Ba3P2O8 (R-3m): calculated and measured properties

Lattice constant a. Calculations give 5.619 Å with HSE06 hybrid DFT, 5.596 Å with DFT (PBEsol) and 5.613 Å with r2SCAN meta-GGA. Experiment gives 5.602 Å (300 K, diffraction).

Density. Calculations give 5.19 g/cm³ with HSE06 hybrid DFT, 5.22 g/cm³ with r2SCAN meta-GGA, 5.263 g/cm³ with DFT (PBEsol), 5.06 g/cm³ with DFT (PBE) and 5.31 g/cm³ with r²SCAN+rVV10. Measurements give 5.25 g/cm³.

Formation energy. Calculations give -3.01 eV/atom with HSE06 hybrid DFT, -3.16 eV/atom with the RPA on formation and cohesion (on r²SCAN's orbitals), -3.218 eV/atom with r²SCAN+rVV10, -2.873 eV/atom with DFT (PBE), -3.314 eV/atom with DFT-LDA, -2.98 eV/atom with DFT (PBEsol), -3.03 eV/atom with MACE-MPA-0 (machine-learned potential), -3.151 eV/atom with r2SCAN meta-GGA, -3.195 eV/atom with r²SCAN+D3(BJ)-ATM and -2.931 eV/atom with SevenNet-0 (machine-learned potential). In the lab it is -998 kcal/mol, or -3.329 eV/atom (formation enthalpy, 298 K), -4174 kJ/mol, or -3.328 eV/atom (formation enthalpy, 298.15 K), -992 kcal/mol, or -3.31 eV/atom (formation enthalpy, 298 K) and -969.1 kcal/mol, or -3.233 eV/atom (formation enthalpy, crystalline).